Lattice constant a: calculated and measured

Cu2Sb (P4/nmm): measured: 3.99 Å (Cu2Sb type); 4.001 Å (295 K, powder XRD); 4 Å (tetragonal); 3.992 Å (tetragonal) | calculated: vdW-DF3-opt2 4.003 Å; LDA 3.923 Å; GGA-PBE 4.033 Å; r²SCAN 4.001 Å; GGA-PBEsol 3.957 Å; PBE0 3.997 Å; rVV10 4.069 Å; BLYP 4.178 Å
BaAg2SiSe4 (I-42m): measured: 7.066 Å (tetragonal) | calculated: r²SCAN 7.094 Å; HSE 7.098 Å
ZrP2S6 (P42/m): measured: 6.682 Å (single crystal) | calculated: r²SCAN 6.801 Å; GGA-PBE 6.912 Å
normal spinel Zn2SnO4 (Fd-3m): measured: 8.7 Å (spinel); 8.665 Å (spinel); 8.627 Å (cubic); 8.66 Å (spinel) | calculated: GGA-PBE 8.756 Å
rhombohedral BaCN2: measured: 15.282 Å (rhombohedral, powder, hexagonal setting, diffraction) | calculated: HSE 15.07 Å
LiFeP (P4/nmm): measured: 3.692 Å (anti-PbFCl structure) | calculated: GGA-PBE 3.691 Å; GGA-PBEsol 3.66 Å; r²SCAN 3.672 Å
tetragonal LaVO4 (I41/amd): measured: 7.457 Å (powder); 7.458 Å (X-ray diffraction) | calculated: PBE+U 7.536 Å; GGA-PBEsol 7.429 Å; HSE 7.461 Å; r²SCAN 7.462 Å; GGA-PBE 7.53 Å
KMo3Se3 (P63/m): measured: 9.049 Å (Tl2Mo6Se6 type, single crystal, X-ray diffraction); 9.011 Å; 9.01 Å | calculated: LDA 8.807 Å; r²SCAN 9.188 Å